First-principles data

At the PET-MAD-S 1.6 (machine-learned potential) level, tetragonal TiAgAl2 [P4/mmm] shows a formation energy of -0.3 eV per atom. At the DFT-r2SCAN level, Hf2CSn MAX phase [P63/mmc] shows a formation energy of -0.9 eV per atom. According to DFT-r2SCAN, Sr2CuO3 [Immm] has a formation energy of -2.3 eV per atom. According to DFT-PBE, tetragonal W2RhAl5 [P4/mmm] (remark: doubtful: it includes the strain energy of another functional's geometry) has a formation energy of -0.1 eV per atom. At the WC level, C15 TaV2 [Fd-3m] shows a formation energy of -0.1 eV per atom. At the DFT-PBEsol level, cubic LiCa3 [Pm-3m] shows a formation energy of 0.1 eV per atom. According to PET-OMAD-S (machine-learned potential), CuAu-type NbIr has a formation energy of -0.5 eV per atom. At the DFT-r2SCAN level, hexagonal LiGaAs [P6_3/mmc] shows a formation energy of -0.3 eV per atom. At the DFT-r2SCAN level, tetragonal ZrVC2 [P4/mmm] shows a formation energy of -0.6 eV per atom. According to DFT-PBE, TiNb2N3 [P-6m2] has a formation energy of -1.5 eV per atom. According to PET-OMat-S (machine-learned potential), tetragonal Pt2GeSi [P4/mmm] has a formation energy of -0.3 eV per atom. According to DFT-PBEsol, tetragonal yttrium orthotantalate [I-4m2] has a formation energy of -3.3 eV per atom. As measured, YTaO4 (M' monoclinic, P2/c) has a formation enthalpy of -2067 kJ/mol (powder, 298 K, oxide melt solution calorimetry with literature oxide enthalpies).